First-principles data

rhombohedral ordered Cd0.6Hg0.4S0.6Se0.4 (11-20) surface in R3m, 6.4 Å film
functional: r²SCAN+D3(BJ)-ATM
E_vac − E_CBM: 4.29 eV

2H-TaS2 in P63/mmc, sheet, 1 layer
functional: DFT (LDA)
calculated band gap Eg: 0.00 eV

Pd, (10-10) film, about 9 Å thick
functional: DFT-PBEsol
work function Φ: 5.30 eV

BN in Fmm2, sheet, 1 layer
functional: rev-vdW-DF2
calculated band gap Eg: 4.28 eV
experimental value: BN (hexagonal, P63/mmc): band gap = 5.9 eV (monolayer, 298 K, approximate value)

B20 RuSi (001) surface, 7.0 Å film
functional: DFT-PBE
work function Φ: 4.58 eV

AlGa3Te4, sheet
functional: DFT (LDA)
calculated band gap Eg: 1.04 eV

OsO3 in Pm-3m, N substituting for O, 1 in 24
functional: DFT-PBEsol
DOS within ~0.4 eV of EF: 0.366 states/eV per atom

trigonal PbGe3 in P3m1
functional: DFT-r2SCAN
calculated band gap Eg: 0.00 eV

monoclinic WSeS in C2/m, neutral V(W) defect (site 1 of 2), 24-atom cell, from the pure elements
functional: PET-OMat-S+D3(BJ) (machine-learned potential)
E_form: 5.27 eV

tetragonal CoAgAl2 (110) surface in P4/mmm, 6.1 Å film
functional: DFT-PBEsol
remark: doubtful
electron spin polarization in an energy window around EF: -20.78 %

rhombohedral YScAl2O6 in R3
functional: DFT (LDA)
volume per atom: 10.3 A^3/atom

monoclinic SnGeSiN4 (010) surface in P21/m, 6.2 Å film
functional: DFT-PBE
E_vac − E_CBM: 4.98 eV

monoclinic ordered W0.5Mo0.5STe in Cm
functional: rev-vdW-DF2
direction-averaged hole mass mh (harmonic mean): 1.535 m₀

trigonal TaGe2 in P3212, As(Ge) defect, 1 in 18
functional: DFT-PBEsol
a: 4.947 angstrom
c: 6.740 angstrom
average bond length at the dopant site (10 nearest neighbors): 2.784 angstrom
relative variation of the volume per atom: 0.124 %

trigonal Ca2SbCl (11-20) surface in P3m1, 11.4 Å film
functional: DFT-PBEsol
VBM depth below vacuum: 3.99 eV

monoclinic ordered W0.5Mo0.5SSe in Pm, As(Se) defect (site 1 of 4), 1 in 8
functional: PBE+D3(BJ)
a: 5.580 angstrom
lattice constant b: 3.223 angstrom
c: 12.35 angstrom
average bond length at the dopant site (3 nearest neighbors): 2.521 angstrom
relative variation of the volume per atom: -1.348 %

tetragonal Ti2NbN3 (110) surface in I4/mmm, 8.6 Å film
functional: DFT-PBEsol
surface energy γ: 1.43 J/m^2

rock-salt EuS, Sb(S) defect, 25% Sb
functional: DFT-PBEsol
DOS within ~0.4 eV of EF: 1.019 states/eV per atom
electron spin polarization in an energy window around EF: 96.27 %
total magnetic moment per cell: 27 μ_B
largest local spin magnetic moment μ_spin: 6.728 μ_B

orthorhombic SnSSe (110) surface in Imma, 5.3 Å film
functional: HSE06@PBE
calculated band gap Eg: 1.86 eV
experimental value: SnSSe (alloy, P-3m1): band gap = 1.59 eV (nanostructure, diffuse reflectance)

LaNi2SiGe in I4mm, (110) surface, 4.1 Å film
functional: SevenNet-0 (machine-learned potential)
surface energy γ: 1.04 J/m^2

1T-TiSe2 in P-3m1, freestanding sheet, 1 layer
functional: DFT-r2SCAN
work function Φ: 5.43 eV

orthorhombic TiW3 (010) surface in Cmmm, 6.7 Å film
functional: DFT-PBEsol
average nearest-neighbour interatomic distance: 2.685 angstrom
geometric slab thickness excluding atomic radii: 4.564 angstrom
shortest interatomic contact: 2.658 angstrom

PtCdAl2 in P-3m1, (10-10) surface, 14.2 Å film
functional: DFT-PBEsol
DOS within ~0.2 eV of EF: 0.341 states/eV per atom

rhombohedral LuGaAl2O6 in R3
functional: DFT-PBEsol
calculated band gap Eg: 4.38 eV